Simulation summary

| Compound | Space group | Case | Method | Remark | Result | experiment |
|---|---|---|---|---|---|---|
| triclinic C20H20F6O4PS12 | P-1 | +1.5% [010] uniaxial strain, lateral dimensions fixed | r2SCAN+D3(BJ) | - | near-Fermi-level density of states (DOS, window half-width ≈ 0.4 eV) 0.068 states/eV per atom | - |
| Ni2Se3 | R-3m | on the lattice of Pd2Se3 | r²SCAN | - | near-Fermi-level density of states (DOS, window half-width ≈ 0.2 eV) 0.700 states/eV per atom | - |
| trigonal Zr2Sn3SSe9 | P3m1 | +1.5% axial strain in the [11-20] direction | HSE06+D3 | - | computed minimum vertical band gap 1.619 eV; ΔE vs. the undeformed cell 1.813 meV atom⁻¹; uniaxial normal stress (compression negative) 1.498 GPa | - |
| cubic NiBa4 | Pm-3m | - | MACE-MPA-0 (machine-learned potential) | - | ΔH_f 0.0 eV atom⁻¹ | - |
| tetragonal TiKRbCl6 | I-4 | - | GGA-PBEsol | - | second-order elastic constant C33 19.90 GPa; second-order elastic constant C44 8.95 GPa; ν_H 0.281; aggregate compressional wave velocity V_P 2.944 km s⁻¹; v_t (polycrystal) 1.625 km s⁻¹; Debye temperature Θ_D from the average sound velocity 181.2 K | - |
| orthorhombic molybdenum(VI) oxide | Cmcm | - | rev-vdW-DF2 | doubtful: the gap is so narrow that the bands may be crossed or inverted | computed bandgap 0.1 eV | MoO3 (orthorhombic, Pnma): band gap 3.03 eV (powder, UV-vis diffuse reflectance) |
| Mn2Pd5Si | Pbam | - | MACE-MPA-0 (machine-learned potential) | not the ground state; without LO-TO splitting | highest-frequency Γ mode without LO–TO splitting 286 1/cm | - |
| trigonal AuPd2Te6 | P-31m | biaxially strained by +2.4% in the (0001) plane | r²SCAN | - | length of lattice vector a 7.302 angstrom; cell length c 5.044 angstrom; density 8.380 g/cm3; mean nearest-neighbour distance 2.764 angstrom; shortest Au–neighbor distance in the first coordination shell 2.869 angstrom; longest center-to-vertex distance in the Au coordination polyhedron 2.869 angstrom | - |
| orthorhombic ZnMnF4 | Pnc2 | - | r²SCAN | not the ground state | V/N 12 Å³ per atom | - |
| RaBi2O6 | P-31m | - | HSE | - | density 7.587 g/cm3; mean nearest-neighbour distance 2.181 angstrom; length of lattice vector a 5.603 angstrom; cell length c 5.958 angstrom; Bi-site bond length averaged over the 6 nearest neighbours 2.103 angstrom | - |
| CoPtNi2Cu4 | I4mm | - | PET-OMat-S (machine-learned potential) | - | second-order elastic constant C44 94.75 GPa; ν_H 0.343; aggregate compressional wave velocity V_P 4.864 km s⁻¹; v_t (polycrystal) 2.381 km s⁻¹; Debye temperature Θ_D from the average sound velocity 348.0 K | - |
| tetragonal TiTa | P4/nmm | biaxially strained by +3% in the (100) plane | SevenNet-l3i5 (machine-learned potential) | - | ΔE vs. the undeformed cell 6.735 meV atom⁻¹; average in-plane stress (tensile positive) 1.995 GPa | - |
| Mn3IrRhSe8 | Cm | at 4 GPa | PBEsol+DMFT | not the ground state | highest long-lived on-site d-electron moment in the paramagnetic (PM) phase 3.578 μB; largest instantaneous d-shell magnetic moment 3.741 μB | - |
| monoclinic Pb4AgAuNi2 | P2/m | - | WC | doubtful | near-Fermi-level density of states (DOS, window half-width ≈ 0.2 eV) 0.601 states/eV per atom | - |
| μ-Co7Nb6 | - | - | PET-OMat-S (machine-learned potential) | - | ΔH_f -0.2 eV atom⁻¹ | - |
| PdAgF4 | C2/m | - | PET-OMat-S (machine-learned potential) | - | G_VRH 12.18 GPa; modulus of elasticity (Hill average) 33.97 GPa; ν_H 0.395; aggregate compressional wave velocity V_P 3.653 km s⁻¹; v_t (polycrystal) 1.525 km s⁻¹; Debye temperature Θ_D from the average sound velocity 206.7 K | - |